Simulation summary

| compound | symmetry | system | method | result | experimental value |
|---|---|---|---|---|---|
| tungstenite (WS2) | P6_3/mmc | 2D sheet, 3L | DFT (LDA) | computed min. direct gap 1.808 eV | bulk WS2 (P63/mmc): smallest direct gap = 2.0 eV (300 K, A exciton transition energy, exciton binding not added) |
| ordered Zr0.5Ti0.5O2 | I-4m2 | - | DFT-HSE06 | computed min. direct gap 4.000 eV | Zr0.5Ti0.5O2 (alloy, Pbcn): band gap = 3.65 eV (diffuse reflectance at room temperature) |
| InSb(110) | - | film thickness 4.6 Å | HSE03 | electron affinity 3.58 eV | electron affinity = 4.59 eV (single crystal, (110) face, photoelectric threshold minus gap) |
| Ta2Te | P4/nmm | 2D sheet, 1L | DFT (LDA) | computed electronic band gap 0.00 eV | - |